First-principles data

CsRb3Pt2Bi2Sb2 (Cm, no. 8), m/n superlattice, m = 2, n = 2
functional: PBEsol
remark: doubtful: it relaxed to a cell whose proportions differ from the given one's by over 8%
heat of formation: -0.40 eV/atom

Sn2Zn2TeSSe2 (P3m1, no. 156), m/n superlattice, m = 2, n = 2
functional: HSE06
remark: doubtful: it includes the strain energy of another functional's geometry
heat of formation: -0.41 eV/atom

iron nitride FeN2 (Pnnm, no. 58)
functional: RPA@r²SCAN
heat of formation: 0.31 eV/atom

Sr2Y2Cu2SeSTe4 (Amm2, no. 38)
functional: PBEsol
heat of formation: -1.36 eV/atom

SrCaAg2AsP (P-3m1, no. 164), m/n superlattice, m = 2, n = 2
functional: LDA
heat of formation: -0.85 eV/atom

Y5B (R-3m)
functional: MACE-MPA-0 (machine-learned potential)
heat of formation: 0.03 eV/atom

Mo2RuPtSi2 (Pmc21), 1 + 1 superlattice
functional: WC
remark: doubtful: it includes the strain energy of another functional's geometry
heat of formation: -0.47 eV/atom

HfPd (P4/nmm)
functional: PBEsol
heat of formation: -0.63 eV/atom
expt.: HfPd (Cmcm): formation enthalpy -134.8 kJ/mol (high-temperature mixing calorimetry at 1400 K)

intermetallic Co2PtNi3 (P3m1, no. 156)
functional: OFR2
remark: doubtful: it includes the strain energy of another functional's geometry
heat of formation: 0.06 eV/atom

intermetallic Zr2CuRh (Cmmm, no. 65), m/n superlattice, m = 2, n = 2
functional: r2SCAN
remark: doubtful: it includes the strain energy of another functional's geometry
heat of formation: -0.47 eV/atom

In2SeSH2 (P1, no. 1), m/n superlattice, m = 1, n = 1
functional: r²SCAN+D3(BJ)
heat of formation: -0.45 eV/atom

cubic CaSiO3 perovskite (Pm-3m)
functional: PBEsol
heat of formation: -2.96 eV/atom
expt.: CaSiO3 (wollastonite, P-1): formation enthalpy -1630 kJ/mol (298 K, derived from reaction equilibria, phase equilibrium experiments)

VCoSiGe (P2_1/m, no. 11), m/n superlattice, m = 2, n = 2
functional: PBEsol
heat of formation: -0.37 eV/atom

intermetallic HfTiFe4Al2 (P4/nmm, no. 129), m/n superlattice, m = 2, n = 2
functional: r2SCAN
remark: doubtful: it includes the strain energy of another functional's geometry
heat of formation: -0.20 eV/atom

Cu2As2SeS (Pmc2_1, no. 26), m/n superlattice, m = 1, n = 1
functional: LAK
remark: doubtful: it includes the strain energy of another functional's geometry
heat of formation: -0.24 eV/atom

HoOH (F-43m)
functional: SOGGA11
remark: doubtful: the cell isn't fully relaxed
heat of formation: -1.61 eV/atom

RhSbS (P213)
functional: HSE06
heat of formation: -0.80 eV/atom

delafossite AgInO2 (R-3m)
functional: PBEsol+D3
remark: doubtful: it includes the strain energy of another functional's geometry
heat of formation: -1.13 eV/atom

lead germanide PbGe5 (P2_1/m, no. 11)
functional: PBEsol
heat of formation: 0.12 eV/atom

intermetallic Y2NiRh (Pmmn, no. 59), m/n superlattice, m = 2, n = 2
functional: r²SCAN+rVV10
heat of formation: -0.52 eV/atom

intermetallic Ca4Zn2Al (R-3m, no. 166)
functional: TM
remark: doubtful: it includes the strain energy of another functional's geometry
heat of formation: -0.07 eV/atom

hafnium manganese arsenide HfMn2As2 (I4/mmm, no. 139)
functional: PET-OMat-S (machine-learned potential)
heat of formation: -0.30 eV/atom

LuScH2Br4 (P-3m1), 2 + 2 superlattice
functional: rev-vdW-DF2
heat of formation: -1.61 eV/atom

intermetallic MnFeIr4Co2 (Pmmm, no. 47), m/n superlattice, m = 2, n = 2
functional: PBEsol
remark: not the ground state; doubtful
heat of formation: -0.07 eV/atom